First-principles data

Compound, Space group, Method, Atomic volume [Å3/atom], expt.
Cr3Si, Pm-3n, PBEsol, 11, volume 11.81 Å³/atom (diffraction)